Simulation summary

Measurements on GeO2 (P42/mnm) find a volume of 9.20 Å³/atom (diffraction). When α-cristobalite GeO2 (P41212) is calculated with DFT (PBE), the volume is 15.8 Å³ per atom.
We ran PET-MAD-S 1.6 (machine-learned potential) on HgZnSeTe (R3m) and found that its volume is 29.0 Å³ per atom.
In experiments on As2S3 (P21/c), the volume is 23.38 Å³/atom (diffraction). We ran r2SCAN+rVV10 on As2S3 (C2/m) and found that its volume is 21.8 Å³ per atom.
When BaSrHf2O6 (P4/mmm) is calculated with DFT-LDA, the volume is 13.7 Å³ per atom.
Measurements on ScRu (Pm-3m) find a volume of 16.43 Å³/atom (diffraction). When CsCl-type ScRu is calculated with DFT (PBEsol), the volume is 15.9 Å³ per atom.
When ZrVAs2Cl2 (Pm) is calculated with PBE+D3(BJ), the volume is 20.9 Å³ per atom.
When GeSi2O6 (C2) is calculated with DFT (PBE), the volume is 13.7 Å³ per atom.
We ran PET-MAD-S 1.6+D3(BJ) (machine-learned potential) on Al4B4N4Sb3As (P-6m2) and found that its volume is 17.7 Å³ per atom.
Experiment gives CdO (Fm-3m) a volume of 12.95 Å³/atom (diffraction). When zinc-blende CdO is calculated with DFT (r2SCAN), the volume is 16.5 Å³ per atom.
We ran DFT-LDA on TiCoSi (Pnma) and found that its volume is 12.3 Å³ per atom.
When CaBe2As2 (P-3m1) is calculated with DFT (r2SCAN), the volume is 17.7 Å³ per atom.
We ran SevenNet-0 (machine-learned potential) on GaB3P4 (P-43m) and found that its volume is 13.5 Å³ per atom.
When ScGaO3 (R32) is calculated with MACE-MPA-0 (machine-learned potential), the volume is 11.0 Å³ per atom.
When Al5GaN6 (P31m) is calculated with PET-MAD-S 1.6 (machine-learned potential), the volume is 10.6 Å³ per atom.
When Hf4S5Se3 (Cm) is calculated with rev-vdW-DF2, the volume is 23.1 Å³ per atom.
We ran DFT (PBEsol) on In3Al2N5 (Cm) and found that its volume is 13.3 Å³ per atom.
We ran DFT (PBE) on LaB5P (P4mm) and found that its volume is 12.2 Å³ per atom.
In experiments on Ni2B (I4/mcm), the volume is 8.82 Å³/atom (diffraction). When Ni2B (I4/mcm) is calculated with DFT (PBE), the volume is 8.8 Å³ per atom.
When HfZr2Ti3N6 (C2/m) is calculated with DFT (PBEsol), the volume is 10.6 Å³ per atom.
We ran SevenNet-0 (machine-learned potential) on Ti3Co2NiGe3 (Amm2) and found that its volume is 13.8 Å³ per atom.
When WMo (Imma) is calculated with DFT (PBEsol), the volume is 15.5 Å³ per atom.
We ran DFT (r2SCAN) on In2GaAl3Sb6 (Cm) and found that its volume is 31.2 Å³ per atom.
We ran PET-OMat-S (machine-learned potential) on TaNbC2 (P-6m2) and found that its volume is 11.3 Å³ per atom.
When HfTaN2 (P-6m2) is calculated with DFT (PBE), the volume is 11.2 Å³ per atom.